Calculated properties

## tetradymite-type Bi$_{2}$Se$_{2}$Te, ultrathin sheet, 2 layers thick
r2SCAN+D3(BJ) results
ionization energy: 5.8 eV

## AlIn$_{3}$Te$_{4}$ [Cmcm]
LDA results
remark: doubtful: the gap is so narrow that the bands may be inverted
mean electron mass: 0.54 m_e

## hexagonal LaCl3 [P63/m]
PBEsol results
energy of formation: -2.5 eV/atom
experiment: formation enthalpy = -1071.4 kJ/mol (298 K)

## InN [F-43m], (110) surface, 10.6 Å film
HSE06 results
electron affinity: 4.7 eV
experiment: InN (P63mc): electron affinity = 5.8 eV (approximate value)

## S$_{4}$V$_{3}$ (0001) surface [P6$_{3}$/m], 4.8 Å thick
PBEsol results
density of states within about 0.2 eV of the Fermi level: 0.769 states/eV per atom

## Nb, slab model of the (001) surface, thickness ≈ 10 Å, Ag substituted for the outermost Nb
PW91 results
density of states within about 0.2 eV of the Fermi level: 1.052 states/eV per atom

## ilmenite-type LiNbO$_{3}$, substitutional lead impurity at the lithium site, substituted fraction x = 1/8
LDA results
remark: doubtful: it includes the strain energy of another functional's geometry
substitution energy: 4.2 eV

## WC-type NNb [P$\bar{6}$m2]
rVV10 results
computed band gap: 0.0 eV
experiment: NNb (phase not stated): band gap = 0 eV (a metal, no gap)

## MnSe$_{2}$Zn (11$\bar{2}$0) surface [P3m1], 6.1 Å thick
PET-OMat-S (machine-learned potential) results
surface energy: 0.3 J/m2

## cubic BiNa$_{3}$ (110) surface, 8.1 Å thick
PET-OMAD-S (machine-learned potential) results
surface energy: 0.4 J/m2

## L10 FePt [P4/mmm], (110) surface, 7.6 Å film
LDA results
remark: doubtful: it includes the strain energy of another functional's geometry
surface energy: 2.8 J/m2

## SnSi5C6 [Cm], Al substituting for Si (site 3 of 5), 1 in 10
GFN1-xTB (tight binding) results
computed widest gap near the Fermi level: 2.629 eV
computed gap between filled and empty levels: 0.000 eV

## MoS$_{4}$Se$_{2}$W$_{2}$, neutral selenium antisite on the tungsten site (next to 4 S and 2 Se) in a sheet, supercell of 27 atoms
PBE results
remark: doubtful
electron affinity: 5.1 eV

## face-centered cubic Pd
MEAM (force field) results
bulk modulus: 196 GPa
experiment: bulk modulus = 190 GPa (powder, X-ray diffraction in a diamond anvil cell to 80 GPa)

## Cu2Co2AsSb [P4mm], neutral Cu-on-Sb antisite, 24-atom cell, from the pure elements
PET-OMat-S (machine-learned potential) results
defect formation energy: 1.2 eV

## CdHgS$_{3}$Zn [P3m1], substitutional copper impurity at the zinc site, +2% biaxial strain in the (0001) plane (indexed on the ordered cell), 1 in 4
r2SCAN results
remark: doubtful: it includes the strain energy of another functional's geometry
substitution energy: 1.9 eV

## CuOTeY (11$\bar{2}$0) surface [P3m1], 4.0 Å thick
PBE results
mean distance to the nearest neighbour: 2.201 Å
distance between the film's outermost nuclei: 3.485 Å
shortest distance between two atoms: 2.056 Å

## cubic PdSe$_{2}$, substitutional arsenic impurity at the selenium site, substituted fraction x = 1/16
rVV10 results
density of states within about 0.4 eV of the Fermi level: 0.547 states/eV per atom

## NW [P6$_{3}$/mmc]
PET-MAD-S 1.6 (machine-learned potential) results
volume: 10 Å³/atom
experiment: NW (P-6m2): volume = 10.23 Å³/atom (diffraction)

## MoO$_{2}$S$_{2}$W [P$\bar{6}$m2], substitutional antimony impurity at the molybdenum site, -1% biaxial strain in the (0001) plane (indexed on the ordered cell), 1 in 4
PBE+D3(BJ) results
density of states within about 0.4 eV of the Fermi level: 0.286 states/eV per atom

## O$_{4}$TiZr (001) surface [P2/c], 5.1 Å thick
HSE06 results
computed smallest direct gap: 4.219 eV
experiment: bulk O4TiZr (alloy, Pbcn): band gap = 3.65 eV (diffuse reflectance at room temperature)

## AlB$_{5}$N$_{6}$ [P31m]
r2SCAN results
remark: doubtful: it includes the strain energy of another functional's geometry
energy of mixing from AlN and BN in the P63mc structure: 143.5 meV/atom

## brookite O$_{2}$Ti (010) surface [Pbca], 4.6 Å thick
PBEsol results
remark: doubtful: it includes the strain energy of another functional's geometry
surface energy: 0.7 J/m2
experiment: O2Ti (brookite, Pbca): mean surface energy = 1 J/m² (calorimetry)

## WRuIr2O8 [Cmmm], neutral W-on-Ir antisite, 24-atom cell
PBE results
density of states within about 0.4 eV of the Fermi level: 0.334 states/eV per atom